Simulation summary

## GePb2C2 (#160)
rev-vdW-DF2 results
enthalpy of formation: 0.90 eV atom⁻¹

## MoNb5N6 (Cmmm)
DFT (PBE) results
enthalpy of formation: -0.85 eV atom⁻¹

## RbFeCl3 (P63/mmc), -2% biaxial strain in the (0001) plane
r2SCAN meta-GGA results
V/N: 25.0 Å3/atom

## barium aluminum zirconium oxide (BaAl2ZrO6) (#123)
SevenNet-l3i5 (machine-learned potential) results
G_H: 105.8 GPa
E_Hill: 267.0 GPa
elastic stiffness coefficient c11: 277.8 GPa
elastic stiffness coefficient c12: 160.6 GPa
elastic stiffness coefficient c13: 113.6 GPa
elastic stiffness coefficient c33: 347.9 GPa

## ordered TiSe1.5S1.5, ultrathin sheet
PBE+SOC results
remark: doubtful
ionisation energy: 5.18 eV

## face-centered cubic copper
DFT (PBE) results
elastic stiffness coefficient c44: 77.81 GPa
experiment: C44 75.4 GPa (single crystal, 298 K, adiabatic)

## cubic potassium hexachlorotellurate, under 2 GPa pressure
DFT-LDA results
V/N: 24.5 Å3/atom
experiment: K2TeCl6 (Fm-3m) at ambient pressure: volume 28.96 Å³/atom (diffraction)

## thiospinel ZnCo2S4, uniaxially strained by +2% along [001]
PET-MAD-S 1.6+D3(BJ) (machine-learned potential) results
elastic strain energy: 2.447 meV atom⁻¹
uniaxial stress σ (positive in tension): 2.572 GPa

## Hf3ZrS3Se5 (#156)
HSE03 results
computed energy gap: 0.62 eV

## strontium scandium manganese oxide (Sr5ScMn2O10) (#139)
PBE+U results
enthalpy of formation: -2.85 eV atom⁻¹

## silver antimonide (Ag3Sb) (#59)
WC results
computed energy gap: 0.00 eV
experiment: Ag3Sb (phase not stated): band gap 0 eV (metallic, no gap)

## shandite Co3Sn2S2, NM calculation
r2SCAN meta-GGA results
remark: doubtful: it includes the strain energy of another functional's geometry
ΔE vs. the FM-initialized calculation: 52.06 meV per Co atom

## intermetallic Li2PdCd (#225), constrained to the Li2PdAg lattice
DFT-LDA results
remark: doubtful
Fermi-surface average of v_F: 9.341 10⁵ m/s

## barium lead sulfide (Ba3PbS4) (#221)
DFT (PBEsol) results
K_0: 49 GPa

## Rb2FBr (#127), uniaxially strained by -0.5% along [100]
MACE-MPA-0 (machine-learned potential) results
V/N: 32.3 Å3/atom

## rock-salt tin(II) telluride
AM05 results
V/N: 31.2 Å3/atom
experiment: volume 31.55 Å³/atom (diffraction)

## titanium tungsten niobium silicide (TiW2NbSi4) (#25), uniaxially strained by +1% along [010]
BLYP results
remark: doubtful: it relaxed to a cell whose proportions differ from the given one's by over 8%
DOS near E_F (about ±0.2 eV): 0.569 states/eV per atom
elastic strain energy: 0.312 meV atom⁻¹
uniaxial stress σ (positive in tension): 0.546 GPa

## Ga2AlBAs4 (#156), uniaxially strained by -1.5% along [1-100]
PET-OMAD-S (machine-learned potential) results
elastic strain energy: 1.521 meV atom⁻¹
uniaxial stress σ (positive in tension): -1.594 GPa

## BiSbS2 (#156)
PET-OMat-S+D3(BJ) (machine-learned potential) results
G_H: 18.95 GPa
E_Hill: 49.00 GPa
elastic stiffness coefficient c11: 81.24 GPa
elastic stiffness coefficient c12: 30.14 GPa
elastic stiffness coefficient c13: 27.23 GPa
elastic stiffness coefficient c33: 42.72 GPa

## FeSe (P4/nmm)
DFT-LDA results
remark: not the ground state; doubtful
DOS near E_F (about ±0.2 eV): 0.764 states/eV per atom
Fermi-surface average of v_F: 2.475 10⁵ m/s

## potassium gold arsenide (K2AuAs) (#63), +2% equibiaxial strain in (001)
DFT (PBEsol) results
m_h* (harmonic average over directions): 1.426 mₑ
elastic strain energy: 3.205 meV atom⁻¹
average in-plane stress (σ_xx + σ_yy)/2 (tensile > 0): 0.885 GPa

## Sn2CGe (#156)
DFT (PBEsol) results
K_0: 75 GPa

## TaTi3Si2Ge2 (#47)
DFT (PBE) results
computed energy gap: 0.00 eV

## barium titanium hafnium oxide (BaTi2HfO6) (#155), under 6 GPa pressure
PET-OMat-S (machine-learned potential) results
V/N: 12.1 Å3/atom

## indium aluminum phosphide (InAl2P3) (#119)
GFN1-xTB (tight binding) results
K_0: 70 GPa

## Ti3V3C2N4 (#12), -1.2% equibiaxial strain in (001)
DFT (PBE) results
DOS near E_F (about ±0.4 eV): 0.513 states/eV per atom
elastic strain energy: 5.114 meV atom⁻¹
average in-plane stress (σ_xx + σ_yy)/2 (tensile > 0): -7.389 GPa

## TaPbSe2 (P-6m2), -1% uniaxial strain along [11-20]
DFT (PBE) results
computed energy gap: 0.00 eV
experiment: unstrained TaPbSe2 (P-6m2): band gap 0 eV (a metal, no gap)

## scandium indium gallium nitride (Sc3InGa2N6) (#156), -2.4% equibiaxial strain in (0001)
r2SCAN+rVV10+SOC results
V/N: 10.4 Å3/atom

## Cd5Se4Te (I-4m2)
DFT (PBEsol) results
electron band mass: 0.04 mₑ

## manganese nickel silver germanide (MnNiAgGe) (#216)
AM05 results
net magnetization: 1.00 μB/atom

## lead titanium zirconium oxide (Pb2TiZrO6) (#123)
r2SCAN meta-GGA results
theoretical density: 8.066 g cm⁻³
⟨d_NN⟩: 2.149 Å
a-axis length: 4.072 Å
unit-cell edge length c: 8.062 Å
mean bond length between the Zr site and its 6 nearest neighbours: 2.064 Å

## defect chalcopyrite HgGa2S4 (I-4)
SCAN results
m_h* (harmonic average over directions): 0.450 mₑ